First-principles data

Q: What does PET-MAD-S 1.6 (machine-learned potential) give for Ag4LaLi3 in C2/m, No. 12?
A: The atomic volume is 19.4 A^3/atom.

Task: estimate the DFT (PBEsol) result for a neutral In vacancy in rock-salt InAs in Fm-3m (32-atom cell).
Answer: electronic density of states near the Fermi level (within about 0.4 eV) 0.563 states/eV per atom

Q: What does r2SCAN meta-GGA give for the neutral Va_N defect (next to 3 Hf and 3 Ti) in Hf2Ti5C2N5 in P-1, No. 2 (28-atom simulation cell, with respect to the elemental phases) (remark: doubtful)?
A: The formation enthalpy is 3.30 eV.

Q: What does DFT (PBEsol) give for the Se_O defect in trigonal NbLiO3 (1 of 24 replaced) (remark: doubtful: the cell isn't fully relaxed)?
A: The computed widest gap in the density of states around EF is 1.567 eV and the computed highest occupied to lowest unoccupied eigenvalue gap is 1.567 eV.
When undoped NbLiO3 (ferroelectric, congruent, R3c) is measured, the optical gap is 3.94 eV (UV-VIS absorption).

Q: What does DFT (PBEsol) give for the SnPb5S4Se2(10-10) surface in P-3m1, No. 164 (3.6 Å thick)?
A: The electron affinity χ is 3.88 eV.

Task: estimate the r2SCAN meta-GGA result for the Se_Te defect (site 1 of 5) in HgPb7Te8 in Pmmm, No. 47 (1 of 16 replaced).
Answer: lattice parameter a 4.569 Å, b lattice parameter 6.485 Å, c lattice constant 18.22 Å, doped-site bond distance d_avg, averaged over the 6 nearest neighbours 3.146 Å and volume change per atom -1.039 %

Task: estimate the HSE06 hybrid DFT result for TiSrF6 in R-3m, No. 166.
Answer: lattice parameter a 7.208 Å, c lattice constant 7.047 Å, ρ 3.920 g/cm^3, mean nearest-neighbour (NN) spacing 1.964 Å and closest atom–atom distance 1.861 Å

Task: estimate the DFT (PBEsol) result for Co5Ti3 in Cmmm, No. 65.
Answer: electronic density of states near the Fermi level (within about 0.4 eV) 0.771 states/eV per atom, spin polarization near EF -9.28 % and largest atomic spin magnetic moment 0.341 μB

Q: What does sX-LDA give for the (100) surface of AgTl3Te2 in P21/c (9.9 Å film)?
A: The computed energy band gap is 0.89 eV.

Q: What does HSE06 hybrid DFT give for the HgSbTeI(010) surface in Cm, No. 8 (8.5 Å thick)?
A: The computed energy band gap is 1.60 eV.

Q: What does r2SCAN meta-GGA give for the RuHf2(101) surface in P4/mmm, No. 123 (12.3 Å thick)?
A: The work function φ is 3.82 eV.

Q: What does r²SCAN+D3(BJ)-ATM+SOC give for the CdAs2(001) surface in P4_12_12, No. 92 (15.5 Å thick) (remark: doubtful: it includes the strain energy of another functional's geometry)?
A: The surface energy σ is 0.45 J/m2.

Q: What does rev-vdW-DF2 give for Sc2TiRu3Si3 in Amm2?
A: The computed energy band gap is 0.00 eV.

Task: estimate the HSE06 hybrid DFT result for the Al_Ga defect (next to 4 As) in Ga4InP2As3 in I-4m2, No. 119 (1 of 20 replaced).
Answer: computed widest gap in the density of states around EF 1.482 eV and computed highest occupied to lowest unoccupied eigenvalue gap 1.482 eV

Q: What does r2SCAN meta-GGA give for Pd7Pt3 in C2/m, No. 12?
A: The lattice parameter a is 14.10 Å, the b lattice parameter is 3.921 Å, the c lattice constant is 5.530 Å, the ρ is 14.74 g/cm^3, the mean nearest-neighbour (NN) spacing is 2.757 Å and the cell angle beta (conventional cell) is 101.4 °.

Q: What does sX-LDA give for the (001) surface of ZrB12 in Fm-3m (7.4 Å film)?
A: The electronic density of states near the Fermi level (within about 0.2 eV) is 0.205 states/eV per atom.